Computed values

| Crystal | Space group | System | Method | Remark | Result | measured |
|---|---|---|---|---|---|---|
| Hf2SSe3 | Pm | - | HSE06 | - | theoretical bandgap energy 1.21 eV | Hf2SSe3 (alloy, P-3m1): band gap = 1.35 eV (300 K, optical absorption edge) |
| Mo3ReS8 | No. 187 | - | rev-vdW-DF2 | - | mean atomic volume 17.7 Å3/atom | - |
| Au$_{9}$Zn$_{2}$ | C2/m | - | HSE06 | - | D(E) averaged from about 0.4 eV below to about 0.4 eV above E$_{F}$ 0.234 states/eV per atom | - |
| CaHf2Pt3 | P4/mmm | - | PET-OMat-S (machine-learned potential) | - | mean atomic volume 20.0 Å3/atom | - |
| infinite-layer SrCuO2 | P4/mmm | +0.75% uniaxial strain along [001] | CHGNet 0.3.0 (machine-learned potential) | - | energy relative to the unstrained structure 0.276 meV/atom; uniaxial stress σ (positive in tension) 0.882 GPa | - |
| MoW3S7Te | P3m1 | - | rVV10 | - | bulk modulus K 57 GPa | - |
| Zn$_{3}$STe$_{2}$ | P3m1 | +0.5% uniaxial strain along [1-100] | r²SCAN | - | effective mass of electrons 0.17 mₑ | - |
| IrNiSi$_{4}$ | R$\bar{3}$m | +1.6% uniaxial strain along [0001] | r²SCAN | - | mean atomic volume 14.3 Å3/atom | - |
| Pb3S2Te | C2/c | - | r²SCAN | doubtful | harmonic average of the effective mass of holes over crystal directions 0.151 mₑ | - |
| Cd$_{2}$Zn$_{3}$S$_{3}$Te$_{2}$ | R3m | - | r²SCAN | - | theoretical smallest direct gap 0.824 eV | - |
| Cd$_{3}$SSe$_{2}$ | P3m1 | - | LDA | doubtful: it includes the strain energy of another functional's geometry | formation energy from the elements -0.56 eV/atom | - |
| SiF$_{4}$ | C2/c | - | HSE06+D3 | doubtful | harmonic average of the effective mass of holes over crystal directions 7.504 mₑ | - |
| AlAsSiS | P3m1 | - | sX-LDA | - | theoretical bandgap energy 1.36 eV | - |
| RhCo$_{3}$P | Pm$\bar{3}$m | - | PBEsol | - | net spin moment 0.98 μ_B/atom | - |
| LaAuCuGa$_{2}$ | P4/nmm | - | LAK | - | theoretical bandgap energy 0.00 eV | - |
| ordered GaTe$_{0.25}$Se$_{0.75}$ | Cm | - | rev-vdW-DF2 | - | mean atomic volume 26.6 Å3/atom | - |